Computed values

Calculations on L12 Fe3Pt (Pm-3m) with PBEsol+SOC yield an electronic density of states near the Fermi level (within about 0.4 eV) of 1.242 states/eV per atom, a highest spin moment of any atom of 2.561 Bohr magnetons and a highest atom-resolved orbital moment mL in absolute value of 0.081 Bohr magnetons. Experimentally, it has an ordered moment of 2.7 μB (for Fe).
Calculations on a neutral O vacancy in BaLaO (P4/nmm) (24-atom cell) with r2SCAN yield an electronic density of states near the Fermi level (within about 0.4 eV) of 1.193 states/eV per atom.
Calculations on Nb5AlSn2 (I4/mcm) with PET-OMat-S (machine-learned potential) (remark: without LO-TO splitting) yield a highest phonon wavenumber at q = 0 (without LO–TO splitting) of 432 cm^-1.
With PBEsol, we obtain for the Ba6Sr8Ni(11-20) surface (R-3) (11.3 Å film) an electronic density of states near the Fermi level (within about 0.2 eV) of 1.346 states/eV per atom.
With PBEsol, we obtain for a neutral copper vacancy (V_Cu) in CrPt6Cu (Fm-3m) (32-atom cell) an electronic density of states near the Fermi level (within about 0.4 eV) of 1.081 states/eV per atom, a spin polarization near EF of 20.88 % and a highest spin moment of any atom of 2.339 Bohr magnetons.
Calculations on the FrRbCu2Te2(010) surface (Cm) (6.5 Å film) with r2SCAN+rVV10 yield a surface energy per unit area of 0.42 J m-2.
Calculations on the SrGaTaO5(110) surface (C2/c) (10.4 Å film) with SCAN+rVV10 yield an ionization energy of 6.07 eV.
With MACE-MPA-0 (machine-learned potential), we obtain for antimony incorporated on the germanium sublattice (Sb_Ge) in BaZrGeO5 (C2/c) (1 in 4) an energy of substitution of 1.91 eV.
Calculations on a neutral O vacancy (next to 6 Mg) in Mg3VO4 (Pm-3m) (32-atom cell, from the pure elements) with PBEsol yield a formation energy E_f of 6.83 eV.
With HSE06, we obtain for the Co3Ga2Al2(0001) surface (R-3m) (12.8 Å film) a calculated VBM–CBM gap of 0.00 eV.
Calculations on the (100) surface of Cs2CuAuCl2Br4 (I4/mmm) (3.7 Å film) with PBEsol yield a surface energy per unit area of 0.17 J m-2.
Calculations on the (111) surface of α′-Ag3In (Pm-3m) (7.2 Å film) with sX-LDA (remark: doubtful: the k-mesh, or the interpolation on it, may be too coarse) yield an electronic density of states near the Fermi level (within about 0.2 eV) of 0.417 states/eV per atom.
With r2SCAN, we obtain for iridium incorporated on the silicon sublattice (Ir_Si) in naquite (FeSi) (6.25% Ir) an a of 4.482 angstrom, a ⟨d⟩ from the doped site to its 13 NNs of 2.594 angstrom and a relative change in mean atomic volume of 5.453 %.
With PBEsol, we obtain for the SrAl2Te4(100) surface (P4/nbm) (12.3 Å film) a surface energy per unit area of 0.23 J m-2.
Calculations on the (11-20) surface of HfTi2SiC4 (P3m1) (6.7 Å film) with HSE06 yield a surface energy per unit area of 1.88 J m-2.
Calculations on MoSi7C8 (P3m1) with BEEF-vdW yield an electronic density of states near the Fermi level (within about 0.4 eV) of 0.128 states/eV per atom.
Calculations on ruthenium incorporated on the iridium sublattice (Ru_Ir) in Ca2Ir2GaAl (C2/c) (1 in 8) with r2SCAN+SOC (remark: doubtful: it includes the strain energy of another functional's geometry) yield an energy of substitution of 1.26 eV.
With PBEsol, we obtain for boron incorporated on the carbon sublattice (B_C) (4-fold site) in Zr2Al2Si2C5 (R-3m) (1 in 15) an energy of substitution of 1.57 eV.
Calculations on HgZn2Te3 (Cc) with HSE06 yield a calculated widest gap in the density of states around EF of 1.378 eV and a calculated HOMO-LUMO energy gap ΔEHL of 1.378 eV.
With GW (G₀W₀@r2SCAN), we obtain for AlBN2 (R3m) a calculated widest gap in the density of states around EF of 4.566 eV and a calculated HOMO-LUMO energy gap ΔEHL of 4.566 eV.
Calculations on phosphorus incorporated on the sulfur sublattice (P_S) in AgCu2GaS4 (I-42m) (1 in 16) with SOGGA11 yield an electronic density of states near the Fermi level (within about 0.4 eV) of 0.602 states/eV per atom.
With LDA, we obtain for the V3Cr2Ru(101) surface (P4/mmm) (8.3 Å film) a calculated VBM–CBM gap of 0.00 eV.
Calculations on the YPdAuAg(100) surface (I-4m2) (4.2 Å film) with r2SCAN (remark: doubtful) yield an electronic density of states near the Fermi level (within about 0.2 eV) of 0.399 states/eV per atom.
Calculations on a neutral In vacancy in CuInHf2O6 (R3) (40-atom cell, from the pure elements) with rVV10 yield a formation energy E_f of 2.94 eV.
Calculations on SrAu2SnSe4 (I222) with PET-MAD-S 1.6 (machine-learned potential) (remark: doubtful: it relaxed to a cell whose proportions differ from the given one's by over 8%) yield a volume per atom of 27.9 Å³/atom.
Calculations on the AuIn(10-10) surface (P63/mmc) (11.2 Å film) with LDA (remark: doubtful: it includes the strain energy of another functional's geometry) yield a surface energy per unit area of 0.93 J m-2.
With r2SCAN, we obtain for the Cs2Cd2SPo2(010) surface (C2/m) (11.8 Å film) a surface energy per unit area of 0.29 J m-2.
Calculations on BeCd2Te3 (Cmc21) with EV93 yield an electron band mass of 0.15 m0.
Calculations on the Li3SbNi2O6(010) surface (C2/m) (13.4 Å film) with mTASK yield a highest spin moment of any atom of 1.708 Bohr magnetons.
Calculations on a neutral molybdenum vacancy (Vac_Mo) in VMo (Fd-3m) (32-atom cell, V-rich) with OFR2 (remark: doubtful: it includes the strain energy of another functional's geometry) yield a formation energy E_f of 3.59 eV.
Calculations on a neutral platinum-on-aluminum antisite (Pt_Al) in Pt3NiCuAl3 (R3) (32-atom cell) with HSE06 yield an electronic density of states near the Fermi level (within about 0.4 eV) of 0.300 states/eV per atom.
With PBEsol, we obtain for the PtGaGe(110) surface (F-43m) (10.5 Å film) a surface energy per unit area of 1.13 J m-2.